First-principles data

r2SCAN predicts that Al16 Nb1 O40 Ti7 (Fmm2, orthorhombic) has a bulk modulus B of 199 GPa.

r2SCAN predicts that Co3Ni4 (I4/mmm) has a bulk modulus B of 222 GPa.

PBEsol predicts that C4 O3 Zr8 (C2/m, monoclinic) has a bulk modulus B of 207 GPa.

r2SCAN predicts that B2 Co2 Gd1 (I4/mmm, tetragonal) has a bulk modulus B of 152 GPa.

r2SCAN+rVV10 gives Cu2CdSiTe4 (Pmn21) a bulk modulus B of 56 GPa.

r2SCAN predicts that Fe7 Mn6 (R3m, rhombohedral) has a bulk modulus B of 112 GPa.

r2SCAN predicts that Si3 Y2 Zn1 (Fddd, orthorhombic) has a bulk modulus B of 97 GPa.

PBEsol predicts that Ba2 Cd1 Se3 (Pnma, orthorhombic) has a bulk modulus B of 40 GPa.

r2SCAN predicts that Ge1 Sc4 Se3 (I4/mmm, tetragonal) has a bulk modulus B of 85 GPa.

r2SCAN predicts that Ag4 Al4 La3 (Immm, orthorhombic) has a bulk modulus B of 67 GPa.

r2SCAN gives CuAlSeS (I212121) a bulk modulus B of 80 GPa.

r2SCAN+rVV10 gives Bi1 Sb1 Te4 Tl2 (P2/m, monoclinic) a bulk modulus B of 35 GPa.

r2SCAN+U predicts that ordered Ca3Fe2Zr1.75Ti0.25SiO12 (P-1, triclinic) has a bulk modulus B of 129 GPa.

r2SCAN gives B1 Pd2 (Pnnm, orthorhombic) a bulk modulus B of 185 GPa.

r2SCAN gives Cu1 Ga1 Tm1 (Pnma, orthorhombic) a bulk modulus B of 95 GPa.

r2SCAN+rVV10 predicts that Ba3 Nb2 O7 (I4/mmm, tetragonal) has a bulk modulus B of 148 GPa.

r2SCAN predicts that RuCuBe2 (P4/mmm) has a bulk modulus B of 199 GPa.

r2SCAN predicts that Ag1 Al1 Ge1 Te4 (I-4, tetragonal) has a bulk modulus B of 30 GPa.

r2SCAN+rVV10 predicts that Al1 Hf2 (I4/mcm, tetragonal) has a bulk modulus B of 118 GPa.

r2SCAN+rVV10 gives Bi2 La4 O1 (P4/nmm, tetragonal) a bulk modulus B of 61 GPa.

r2SCAN predicts that B1 Cu1 Ir1 (Fdd2, orthorhombic) has a bulk modulus B of 202 GPa.

r2SCAN predicts that Au2 Mg1 Sc1 Si2 (P-6m2, hexagonal) has a bulk modulus B of 112 GPa.

r2SCAN predicts that La2 O5 Re1 (I4/m, tetragonal) has a bulk modulus B of 145 GPa.

r2SCAN+rVV10 predicts that Gd1 Sb2 Th1 (R-3m, rhombohedral) has a bulk modulus B of 74 GPa.

r2SCAN predicts that Sc3GeS2 (Immm) has a bulk modulus B of 94 GPa.

r2SCAN+U predicts that Li1 Na2 Ni3 O6 (P-1, triclinic) has a bulk modulus B of 129 GPa.

r2SCAN gives Mg3 Pt1 (P63cm, hexagonal) a bulk modulus B of 76 GPa.

r2SCAN gives Li2 O4 Pb1 Sr1 (I-42m, tetragonal) a bulk modulus B of 76 GPa.

r2SCAN gives Mn1 Si1 V6 (Pm-3, cubic) a bulk modulus B of 172 GPa.

r2SCAN+U+rVV10 gives CaMnO3 (Pnma) a bulk modulus B of 198 GPa. Experimentally, it has a bulk modulus of 171 GPa (orthorhombic perovskite, powder, angle-dispersive XRD under pressure).

r2SCAN gives ordered Zr0.75Ti0.25Mn2 (P3m1, trigonal) a bulk modulus B of 84 GPa.

r2SCAN gives As2 Ga2 Sr1 (P2/m, monoclinic) a bulk modulus B of 57 GPa.